Task: estimate the r2SCAN result for Rb2PH2 [Cm].
Answer: V/N 26.8 Å³/atom

Task: estimate the r2SCAN+U result for tetragonal F4LiTi [I41/a].
Answer: V/N 9.9 Å³/atom

Task: estimate the PBE result for orthorhombic Co4Fe [Pnma].
Answer: V/N 11.1 Å³/atom

Q: What does r2SCAN give for NaTa2BS2 [P-3m1]?
A: The V/N is 15.9 Å³/atom.

Task: estimate the r2SCAN result for tetragonal CaO9Ti4 [P4].
Answer: V/N 11.2 Å³/atom

Task: estimate the r2SCAN+rVV10 result for tetragonal Bi5Lu2Pd5Sc3 [I-4m2].
Answer: V/N 22.8 Å³/atom

Task: estimate the r2SCAN result for rhombohedral Br9Rb3Ru2 [R3m].
Answer: V/N 31.2 Å³/atom

Q: What does r2SCAN give for NaPdF5 [C2/c]?
A: The V/N is 14.1 Å³/atom.

Q: What does PBE give for hexagonal Nd5Tl4 [P63/mcm]?
A: The V/N is 30.9 Å³/atom.

Q: What does r2SCAN give for rhombohedral IrNaTe2 [R-3m]?
A: The V/N is 25.5 Å³/atom.

Task: estimate the r2SCAN+rVV10 result for tetragonal CuKLi2S2 [I4mm].
Answer: V/N 20.9 Å³/atom

Task: estimate the r2SCAN result for tetragonal As4Li3V4 [P4mm].
Answer: V/N 17.8 Å³/atom

Task: estimate the r2SCAN+rVV10 result for BaBiAuO2 [P21/m].
Answer: V/N 22.0 Å³/atom

Q: What does HSEsol give for orthorhombic As2InK2Li [Ibam]?
A: The V/N is 26.4 Å³/atom.
Experimentally, As2InK2Li (Cmce) has a volume of 26.55 Å³/atom (diffraction).

Task: estimate the r2SCAN+rVV10 result for orthorhombic CmBO3 [Pna21].
Answer: V/N 11.3 Å³/atom

Task: estimate the r2SCAN+rVV10 result for monoclinic K2Ni3Se4Zn [C2].
Answer: V/N 20.9 Å³/atom

Task: estimate the r2SCAN result for hexagonal BeKSb [P-6m2].
Answer: V/N 27.8 Å³/atom

Q: What does r2SCAN give for monoclinic CaIrO5Si [C2/c]?
A: The V/N is 11.6 Å³/atom.

Q: What does r2SCAN+rVV10 give for tetragonal F3OV [I-4]?
A: The V/N is 12.4 Å³/atom.
Measurements on F3OV (P21/c) find a volume of 13.02 Å³/atom (183 K, diffraction).

Task: estimate the r2SCAN result for KCo4S4 [Cmmm].
Answer: V/N 20.6 Å³/atom

Q: What does r2SCAN give for Ir2RuSi [I4/mcm]?
A: The V/N is 13.6 Å³/atom.

Q: What does r2SCAN+U give for cubic Co2F6Rb [F-43m]?
A: The V/N is 14.1 Å³/atom.

Task: estimate the r2SCAN+U result for monoclinic CoGaLu2O6 [P21/c].
Answer: V/N 10.3 Å³/atom

Task: estimate the r2SCAN result for hexagonal AuLuMg [P-62m].
Answer: V/N 21.5 Å³/atom